Calculated properties

According to PBE, Ni2HfSi2 [No. 139] has a heat of formation of -0.8 eV atom⁻¹.
According to LDA, BiCo2Ti [No. 225] (remark: doubtful) has a heat of formation of 0.0 eV atom⁻¹.
At the LDA level, TaNb3Si2C6 [P3m1] (remark: doubtful: it includes the strain energy of another functional's geometry) shows a heat of formation of 0.1 eV atom⁻¹.
At the LDA level, Al2Se2Te [R3m] shows a heat of formation of -0.6 eV atom⁻¹.
According to PBE, ZnNiFe2La3 [No. 38] has a heat of formation of -0.1 eV atom⁻¹.
At the MACE-MPA-0 (machine-learned potential) level, ZnPtTi2 [No. 99] shows a heat of formation of -0.5 eV atom⁻¹.
At the MS2 level, GaIn2P3 [No. 156] (remark: doubtful: it includes the strain energy of another functional's geometry) shows a heat of formation of -0.3 eV atom⁻¹.
According to PBE, AlGa2Sc3N6 [No. 156] has a heat of formation of -1.1 eV atom⁻¹.
According to SevenNet-l3i5 (machine-learned potential), Ag3Sb [Pm-3m] has a heat of formation of 0.0 eV atom⁻¹. Experiment gives Ag3Sb (Pmm2) a formation enthalpy of 1.13 kJ/mol (powder, EMF of galvanic cells against temperature).
At the RPBE level, WHfGe2Si2 [No. 5] (remark: doubtful: it includes the strain energy of another functional's geometry) shows a heat of formation of -0.2 eV atom⁻¹.
According to rVV10, Ge2Y2Te5 [No. 164] has a heat of formation of -0.8 eV atom⁻¹.
At the SevenNet-0 (machine-learned potential) level, MgSiN2 (magnesium silicon nitride) [No. 187] (remark: doubtful: it includes the strain energy of another functional's geometry) shows a heat of formation of 0.2 eV atom⁻¹.
At the PET-OMat-S (machine-learned potential) level, ordered InP0.25As0.75 [No. 121] shows a heat of formation of -0.2 eV atom⁻¹.
At the PBEsol level, Hg3MgS2Se2 [No. 156] (remark: doubtful: it includes the strain energy of another functional's geometry) shows a heat of formation of -0.4 eV atom⁻¹.
At the PBE level, ordered Zr0.5Ti0.5C [No. 123] shows a heat of formation of -0.8 eV atom⁻¹.
At the r²SCAN level, CsCl-type HgCa [No. 221] (remark: doubtful: it includes the strain energy of another functional's geometry) shows a heat of formation of -0.6 eV atom⁻¹. Experiment gives it a formation enthalpy of -114 kJ/mol (298 K, Knudsen effusion mass spectrometry).
According to PET-MAD-S 1.6 (machine-learned potential), AlGa3In2As6 [No. 156] has a heat of formation of -0.4 eV atom⁻¹.
At the SevenNet-0 (machine-learned potential) level, Cd2Co6CN [No. 123] shows a heat of formation of 0.0 eV atom⁻¹.
At the PET-OMat-S (machine-learned potential) level, inverse perovskite InTi3C shows a heat of formation of -0.6 eV atom⁻¹.
According to MACE-MPA-0 (machine-learned potential), rocksalt vanadium monocarbide [No. 225] has a heat of formation of -0.4 eV atom⁻¹. In experiments on it, the formation enthalpy is -100.8 kJ/mol (cubic, 298 K).
At the vdW-DF-cx level, Ni3Au3Fe2 [No. 115] shows a heat of formation of 0.1 eV atom⁻¹.
According to SevenNet-l3i5 (machine-learned potential), AlGa2InS6 [No. 146] has a heat of formation of -0.6 eV atom⁻¹.
At the PBEsol level, AlGaS3 [No. 8] shows a heat of formation of -0.8 eV atom⁻¹.
According to PBE, Al2In2PAs3 [No. 25] has a heat of formation of -0.4 eV atom⁻¹.
According to PBE, Ga2ScBN4 [No. 156] (remark: doubtful: it includes the strain energy of another functional's geometry) has a heat of formation of -0.7 eV atom⁻¹.
According to PBE, HgS (mercuric sulfide) [No. 194] (remark: doubtful: it includes the strain energy of another functional's geometry) has a heat of formation of 0.1 eV atom⁻¹. In the lab, HgS (P3121) shows a formation enthalpy of -58.16 kJ/mol (298 K, red form).
At the revPBE+D3(BJ) level, In5GaSbBi5 [Pmm2] (remark: doubtful: it includes the strain energy of another functional's geometry) shows a heat of formation of 0.0 eV atom⁻¹.
According to LDA, Al2InBN4 [No. 156] (remark: doubtful: it includes the strain energy of another functional's geometry) has a heat of formation of -0.2 eV atom⁻¹.
According to SCAN, MgNa2GeO4 [No. 25] (remark: doubtful: it includes the strain energy of another functional's geometry) has a heat of formation of -2.1 eV atom⁻¹.
At the PBEsol level, In6N5As [No. 8] (remark: doubtful: it includes the strain energy of another functional's geometry) shows a heat of formation of -0.1 eV atom⁻¹.
According to PBE, SnGe2S3 [No. 156] has a heat of formation of -0.3 eV atom⁻¹.
At the MACE-MPA-0 (machine-learned potential) level, TaHfWC3 [Imm2] shows a heat of formation of -0.6 eV atom⁻¹.